First-principles data

Co2Ni2Cu (Immm) was studied in EAM (force field), where its incompressibility equals 167 GPa.
Cadmium substituting for indium (next to 1 In and 3 Se) in In₂SeS (No. 187) (site fraction 1/16) was studied in PBE+D4 (remark: doubtful: the moment doesn't fit the electron count, so bands are partly filled on this k-mesh), where its total spin moment per cell equals 0.527 μ_B and its maximum site-projected spin moment equals 0.029 μ_B.
Within DFT-PBE, B1 AlAs is found to have a density of states within about 0.4 eV of the Fermi energy of 0.391 states/eV per atom.
Within PET-MAD-S 1.6 (machine-learned potential), Hf₃ZrNbC₃N₂ (No. 44) is found to have an incompressibility of 227 GPa.
Within DFT-PBE, 3R-Nb₂CS₂ is found to have a calculated E_gap of 0.0 eV. In the lab, Nb2CS2 (MXene) shows a band gap of 0 eV (a metal, no gap).
Within HSE06@PBE, a (001)-oriented surface of PbF₂ (No. 92) (t_film = 6.0 Å) is found to have a calculated direct gap Eg,dir of 5.599 eV. Experimentally, bulk PbF2 (Fm-3m) has a band gap of 5.84 eV (298 K, reflectance).
Within PET-OMat-S (machine-learned potential), BaNiS₂ (No. 129) is found to have an average volume per atom of 22 Å³ per atom. Experimentally, it has a volume of 21.82 Å³/atom (diffraction).
Within DFT (LDA), the neutral carbon interstitial in Ni (calculated in a cell of 27 atoms) is found to have a largest displacement magnitude among host-lattice atoms of 0.086 angstrom.
Ga₃Al₂AsSb₄ (No. 8) was studied in DFT (LDA) (remark: doubtful: it includes the strain energy of another functional's geometry), where its ΔEf equals -0.2 eV/atom.
A neutral aluminum vacancy in ScAlO₃ (No. 161) (calculated in a cell of 40 atoms) was studied in DFT-PBEsol, where its total spin moment per cell equals 3 μ_B and its maximum site-projected spin moment equals 0.350 μ_B.
Within PBE+D3(BJ), a (010)-oriented surface of Ga₂AlAsSb₂ (No. 44) (t_film = 6.4 Å) is found to have an E_vac − E_VBM of 4.7 eV.
Within DFT-PBEsol, the (11-20) surface of FeCo6 (R-3m) (6.1 Å film) is found to have an E_surf of 2.9 J/m2.